Computed values

Lu9Al3O2 (P-3m1, trigonal); PET-OMat-S (machine-learned potential); V/N 21.3 Å³/atom
CaPdGa (P21/c, monoclinic), +1% biaxial strain in the (100) plane; DFT (r2SCAN); V/N 20.9 Å³/atom
Zr6Co4AgAu (I4/mmm, tetragonal), +0.5% uniaxial strain along [001]; DFT (PBEsol); V/N 16.7 Å³/atom
CrPt7 (I4/mmm), +3% uniaxial strain along [001]; DFT (r2SCAN); V/N 15.2 Å³/atom
Hf2Ti2MoIr3 (I-4m2, tetragonal), +0.5% biaxial strain in the (001) plane; DFT (r2SCAN); V/N 16.3 Å³/atom
Y2ScAlN4 (C2/m); DFT (LDA); V/N 11.8 Å³/atom
Ti2WAl2 (C2/m), -2.4% biaxial strain in the (001) plane; DFT (PBEsol); V/N 15.2 Å³/atom
3R-AgAlO2; SevenNet-l3i5 (machine-learned potential); V/N 11.4 Å³/atom [observed: AgAlO2 (P63/mmc): volume = 11.09 Å³/atom (diffraction)]
mu-Nb6Co7 (R-3m, rhombohedral); DFT (r2SCAN); V/N 13.9 Å³/atom
RuIrO4 (Pmn21); SevenNet-0 (machine-learned potential); V/N 10.9 Å³/atom
ZnWO4 (I41/a, tetragonal); hybrid DFT (HSE06); V/N 11.5 Å³/atom [observed: ZnWO4 (P2/c): volume = 11.07 Å³/atom (293 K, diffraction)]
InP3N4 (Cm, monoclinic); DFT (PBEsol); V/N 13.4 Å³/atom
C2HgN2O2 (Cmce, orthorhombic); rev-vdW-DF2; V/N 15.5 Å³/atom
ordered Zr0.5Ti0.5GeO4 (I-4, tetragonal); rigid-ion Morse (force field); V/N 10.7 Å³/atom
Mo3Ru3Ga2 (R3m, rhombohedral), +3% biaxial strain in the (0001) plane; hybrid DFT (HSE06); V/N 14.8 Å³/atom
Ti3CoS6 (R3, rhombohedral), R3 order with 45% unlike pairs; DFT (r2SCAN); V/N 17.4 Å³/atom